HSE06 run on BiSbIBr₅, two-dimensional (2D) nanosheet (remark: doubtful) finished: ionization energy = 7.39 eV
PET-OMat-S (machine-learned potential) run on cubic Ag₃Sb in No. 221 finished: bulk modulus B = 77 GPa
PBEsol run on orthorhombic ordered W₀.₅Mo₀.₅O₃ in No. 63, niobium replacing tungsten, 1 out of 4 finished: lattice constant a = 7.565 angstrom, cell parameter along the b axis = 7.901 angstrom, unit-cell edge length c = 7.532 angstrom, average distance from the dopant site to its 5 nearest neighbors = 1.930 angstrom, volumetric strain based on volume per atom = 0.901 %
MACE-MPA-0 (machine-learned potential) run on orthorhombic Si₂N₂O in No. 36 finished: bulk modulus B = 128 GPa
r²SCAN+rVV10 run on orthorhombic NiIrSi₂ in No. 31, copper replacing iridium, 25% Cu-doped finished: DOS near E_F (about ±0.4 eV) = 0.231 states/eV per atom
PBEsol run on triclinic KLi₄NbO₅ in No. 2 finished: lattice constant a = 5.762 angstrom, cell parameter along the b axis = 5.890 angstrom, unit-cell edge length c = 8.177 angstrom, calculated density = 3.351 g/cc, mean nearest-neighbor separation = 1.985 angstrom, average distance from Nb to its 5 nearest neighbors = 1.960 angstrom; vs experiment: a = 8.169, b = 5.922, c = 5.897 Å (single crystal, X-ray diffraction, on the paper's own axes)
MACE-MPA-0 (machine-learned potential) run on rhombohedral ordered Sc₀.₅Ga₀.₅N in No. 166, neutral scandium vacancy, 28-site supercell, all Δμ = 0 relative to the elemental phases finished: formation enthalpy = 5.02 eV
PW91 run on tetragonal Fe₂RhCo in No. 123 finished: magnetic moment per atom = 2.16 μB per atom
MACE-MPA-0 (machine-learned potential) run on orthorhombic ordered Mg₀.₂₅Cd₀.₅Zn₀.₂₅Te in No. 38, antimony replacing tellurium (next to 2 Cd, 1 Mg and 1 Zn), 1 out of 16 finished: ΔE_sub = 1.22 eV
RPBE run on alpha-GeSe, two-dimensional (2D) nanosheet, number of layers: 2 finished: ionization energy = 4.46 eV; vs experiment: GeSe (orthorhombic layered, Pnma): ionisation energy 5.48 eV (XPS)
r2SCAN run on trigonal ordered Cs₀.₅Li₁.₅S in No. 164, arsenic replacing sulfur, 1 out of 12 (remark: doubtful) finished: lattice constant a = 5.900 angstrom, unit-cell edge length c = 6.557 angstrom, volumetric strain based on volume per atom = 2.241 %
r2SCAN run on cubic CoSbS in No. 198, nickel replacing cobalt, 25% Ni-doped finished: lattice constant a = 5.852 angstrom, average distance from the dopant site to its 6 nearest neighbors = 2.466 angstrom, volumetric strain based on volume per atom = 1.308 %
PBEsol run on monoclinic ordered Zn₀.₈₇₅Cd₀.₁₂₅S₀.₂₅Se₀.₂₅Te₀.₅ in No. 6 finished: calculated density = 5.401 g/cc, mean nearest-neighbor separation = 2.483 angstrom, lattice constant a = 7.171 angstrom, cell parameter along the b axis = 4.142 angstrom, unit-cell edge length c = 13.70 angstrom, lattice parameter β (conventional cell) = 100.1 deg
PBE run on trigonal Cd₂ZnTe₃ in No. 156 finished: ΔH_f = -0.44 eV per atom
PBEsol run on orthorhombic ordered PbS₀.₅Te₀.₂₅Se₀.₂₅ in No. 42 (remark: doubtful: the gap is so narrow that the bands may be inverted) finished: CBM effective mass = 0.17 m₀
RPBE run on tetragonal CoSn₂ in No. 140 finished: DOS near E_F (about ±0.4 eV) = 0.543 states/eV per atom